Calculated properties

Calculations on monoclinic Si7C5 (Pm) with GFN1-xTB (tight binding) yield a density of states within about 0.4 eV of the Fermi level of 0.187 states/eV per atom.
Calculations on trigonal SrNiTeO6 (P312) with HSE06 yield a formation energy of -1.49 eV/atom.
With r2SCAN+D3(BJ), we obtain for a neutral missing sulfur atom (site 4 of 4) in monoclinic Zr2TiS4Se2 (Cm) (supercell of 36 atoms) a mean outward shift of the defect site's first shell of neighbours of 0.362 Å and a largest shift of a host atom of 0.372 Å.
Calculations on a (010)-oriented surface of orthorhombic Sr2GeO4 (Fddd) (13.0 Å slab) with optB86b-vdW yield an ionization potential of 5.38 eV.
With PET-MAD-S 1.6 (machine-learned potential), we obtain for Hg substituting for Al (next to 5 Al, 2 Rh and 2 Ti) in Ti2RhCuAl8 (P4/mmm) (1 in 16) a substitution energy of 0.76 eV.
Calculations on a (001)-oriented surface of monoclinic BaWN3 (C2/m) (12.4 Å slab) with HSE06 yield a surface energy of 1.00 J/m2.
Calculations on a sheet of HfTa2Te6 (C2/m) (2 layers) with optPBE-vdW yield a density of states within about 0.2 eV of the Fermi level of 0.639 states/eV per atom.
With MS1, we obtain for Ba2DySbO6 (Fm-3m) a calculated band gap of 0.00 eV. In experiments on it, the band gap is 4.52 eV (UV-Vis reflectance).